Compound	Space group	Case	Method	Result	experiment
arsenic(III) iodide (AsI3)	P63, no. 173	same cell size and shape as PI3	rev-vdW-DF2	lowest optical phonon frequency at Γ (imaginary shown as negative) 35.21 cm-1	-
beta-tin silicon	-	+2.4% strain along [110], no Poisson relaxation	GGA-PBEsol	lowest optical phonon frequency at Γ (imaginary shown as negative) 124.0 cm-1	-
L21 FeCo2Si	-	-	RPBE	lowest optical phonon frequency at Γ (imaginary shown as negative) 233.6 cm-1	-
Pb2TiO6	C222, no. 21	-	SevenNet-l3i5 (machine-learned potential)	lowest optical phonon frequency at Γ (imaginary shown as negative) -42.14 cm-1	-
rhombohedral Al4C3	R-3m	+4.5% biaxial strain in the (0001) plane, other dimensions held	PET-MAD-S 1.6+D3(BJ) (machine-learned potential)	lowest optical phonon frequency at Γ (imaginary shown as negative) 174.5 cm-1	-
potassium fluoride (KF)	Fm-3m, no. 225	+2% strain along [001], no Poisson relaxation	GGA-PBEsol	lowest optical phonon frequency at Γ (imaginary shown as negative) 151.3 cm-1; ε∞ (isotropic average) 2.005; orientationally averaged refractive index in the long-wavelength limit 1.416; birefringence Δn (ne − no) -0.004	unstrained KF (Fm-3m): electronic permittivity 1.85; unstrained KF (cubic, Fm-3m): refractive index 1.355 (single crystal, at 2000 nm, 298 K)
zircon-type lutetium orthovanadate	I41/amd, no. 141	+3% uniaxial deformation along [001]	GGA-PBE	lowest optical phonon frequency at Γ (imaginary shown as negative) 88.65 cm-1	-
ordered Ga0.5Al0.5As0.5Sb0.5	P3m1, no. 156	(0001) plane strained biaxially by -1.5%	GGA-PBE	lowest optical phonon frequency at Γ (imaginary shown as negative) 47.15 cm-1	-
TaW3O8	P2/m, no. 10	-	GGA-PBE	lowest optical phonon frequency at Γ (imaginary shown as negative) 90.62 cm-1	-
B2 ZnAu	-	(001) plane strained biaxially by -1%	PET-MAD-S 1.6 (machine-learned potential)	lowest optical phonon frequency at Γ (imaginary shown as negative) 130.8 cm-1	-
PtNiSi	F-43m	-	PET-OMat-S (machine-learned potential)	lowest optical phonon frequency at Γ (imaginary shown as negative) 176.8 cm-1	-
stishovite (silicon dioxide)	-	-	GGA-PBEsol	lowest optical phonon frequency at Γ (imaginary shown as negative) 216.9 cm-1; ε∞ (isotropic average) 3.466; orientationally averaged refractive index in the long-wavelength limit 1.862; birefringence Δn (ne − no) 0.048	refractive index 1.81 (stishovite, at 589 nm, mean index), size of the birefringence 0.027 (stishovite, at 589 nm); SiO2 (amorphous): electronic permittivity 2.098 (extrapolated from visible refractive index, refractive index dispersion)
CuNaBr2	P4/mmm, no. 123	-	LDA	lowest optical phonon frequency at Γ (imaginary shown as negative) -56.52 cm-1	-
ordered Sc0.8Al0.2N	C2/m, no. 12	-	r²SCAN	lowest optical phonon frequency at Γ (imaginary shown as negative) 198.5 cm-1	-
chromium difluoride (CrF2)	P21/c, no. 14	(100) plane strained biaxially by +2.4%	r²SCAN+rVV10	lowest optical phonon frequency at Γ (imaginary shown as negative) 55.80 cm-1	-
Ta3ZrSi4	Pmmm, no. 47	-	PET-OMat-S (machine-learned potential)	lowest optical phonon frequency at Γ (imaginary shown as negative) -95.01 cm-1	-